DFT results

We ran PET-OMAD-S (machine-learned potential) on Pt2CdCu (space group P4mm) and found that its G_H is 55.51 GPa, its E_Hill is 150.0 GPa, its c11 is 254.0 GPa, its c12 is 112.0 GPa, its c13 is 146.9 GPa and its c33 is 199.1 GPa. When unstrained HfO2 (phase not stated) is measured, the smallest direct gap is 5.9 eV. We ran DD-r2SCANH+SOC on tetragonal hafnium oxide (+2% axial strain along [110] at fixed cross-section) and found that its calculated direct gap E_g,dir is 7.111 eV. We ran revTPSS on YHBrI (space group No. 186) (under uniaxial strain of +2% in the [0001] direction) and found that its calculated band-gap energy is 3.38 eV. We ran HSEsol on Nb5Ni (space group P4/mmm) and found that its c33 is 272.1 GPa, its c44 is 13.80 GPa, its Poisson's ratio (Hill) is 0.439, its polycrystalline P-wave velocity is 5.067 km/s, its polycrystalline transverse sound velocity is 1.671 km/s and its Debye temperature from elastic wave velocities is 223.6 K. When lithium thallium sulfide (LiTlS) (space group No. 156) is calculated with PBEsol (remark: without LO-TO splitting), the highest-frequency Γ mode without LO–TO splitting is 376 cm^-1. Experiment gives InTaO4 (P2/c) a volume of 11.98 Å³/atom (diffraction). When wolframite indium tantalate (space group No. 13) is calculated with AM05, the volume per atom is 12.2 Å³ per atom. We ran HISS on TiAuZn intermetallic (space group No. 99) and found that its density of electronic states g(E) within roughly 0.2 eV on either side of the Fermi level is 0.356 states/eV per atom, its spin polarization near the Fermi level is 13.86 % and its max. atomic spin moment m_s is 1.003 μ_B. We ran r2SCAN on AlO (space group Imm2) and found that its lowest optical-branch frequency at the BZ center (negative for an imaginary mode) is 172.7 cm^-1. We ran PET-OMat-S+D3(BJ) (machine-learned potential) on LiSbTe2 (space group No. 99) and found that its volume per atom is 27.6 Å³ per atom. When strontium thorium iodide (SrThI6) (space group No. 148) is calculated with WC, the calculated band-gap energy is 3.08 eV. We ran HSE06 on CaIn3 (space group Pm-3m) and found that its volume per atom is 26.1 Å³ per atom. Experimentally, Ru2Ge3 (high-temperature, P-4c2) at ambient pressure has a band gap of 0.34 eV (thermal gap). We ran HSE06 on tetragonal Ru2Ge3 (P = 6 GPa) and found that its calculated direct gap E_g,dir is 0.741 eV. When ZnHgCd2Se3S (space group No. 25) (+1.2% equibiaxial strain in (001)) is calculated with M06-SX, the calculated direct gap E_g,dir is 1.302 eV. We ran PBEsol on strontium calcium gold phosphide (SrCaAuP) (space group No. 216) (remark: doubtful) and found that its ε_∞ (isotropic average) is 27.38, its average lattice thermal conductivity at 300 K is 1.178 W m⁻¹ K⁻¹, its isotropic average of the lattice thermal conductivity tensor at 300 K in the absence of isotopic disorder is 1.182 W m⁻¹ K⁻¹ and its direction-averaged n(0) is 5.232. We ran HSE06 on TaCuNi intermetallic (space group No. 194) and found that its volume per atom is 13.4 Å³ per atom. When CoNi3 (space group R-3m) (+1.6% biaxial strain in the (0001) plane) is calculated with MACE-MPA-0 (machine-learned potential), the lowest optical-branch frequency at the BZ center (negative for an imaginary mode) is 106.7 cm^-1.